formula; symmetry; system; functional; remark; result; expt.
LaTeCl; P4/nmm; -3.6% [110] uniaxial strain; PBEsol; doubtful: two programs disagree under PBEsol; hole mass (harmonic mean over directions) 0.370 m_e; -
ScNi₂Al₁₀; Cmcm; -; PBE; -; calculated gap between filled and empty bands at the mesh's k-points, which can be wider than the band gap (0 if under 0.1 eV) 0.00 eV; -
ordered MoSe₀.₅Te₁.₅; P-6m2; P3m1 ordering, 15% unlike pairs; rev-vdW-DF2; -; "density 7.455 g/cm³; mean distance to the nearest neighbour 2.691 Å; lattice constant a 3.484 Å; lattice constant c 27.70 Å"; -
rhombohedral elemental antimony; -; -1% equibiaxial strain in (0001); r2SCAN; doubtful; density of states within about 0.2 eV of the Fermi level 0.070 states/eV per atom; -
AlB₇N₈; Cmm2; -; GFN1-xTB (tight binding); -; calculated smallest direct gap 2.538 eV; -
inverse spinel magnesium orthostannate; Imma; +4.5% [010]/[001] shear strain; PBE+D3; -; calculated smallest direct gap 2.280 eV; -
Fe₄CoO₅; I4/mmm; +4.5% [110]/[001] shear strain; AM05; doubtful: the cells may differ in a second way, such as a distortion that only some of them made, so their differences needn't come from the stated change; "density of states within about 0.2 eV of the Fermi level 0.619 states/eV per atom; spin polarisation near the Fermi level -88.50 %; largest spin moment on one atom 3.710 μB"; -
PdFeGaAl; P4mm; -; SevenNet-l3i5 (machine-learned potential); -; "elastic constant C44 73.89 GPa; Poisson's ratio (Hill average) 0.374; longitudinal speed of sound in a polycrystal 5.864 km/s; transverse speed of sound in a polycrystal 2.628 km/s; elastic Debye temperature 373.6 K"; -
TiNiGe; P4/nmm; -; MACE-MPA-0 (machine-learned potential); without LO-TO splitting; highest zone-center phonon frequency 274 cm⁻¹; -
Pb₄C₃Ge; Amm2; -3% equibiaxial strain in (010); rev-vdW-DF2; -; "density of states within about 0.2 eV of the Fermi level 0.199 states/eV per atom; energy relative to the unstrained cell 14.83 meV/atom; mean in-plane stress, positive in tension -3.382 GPa"; -
rock-salt aluminium nitride; -; -; LDA; -; volume 8.1 Å³ per atom; AlN (P63mc): volume 10.43 Å³/atom (diffraction)
PbMgS₂; R-3m; -; MACE-MPA-0 (machine-learned potential); -; lowest optical phonon at the zone centre (negative if imaginary) 62.04 cm⁻¹; -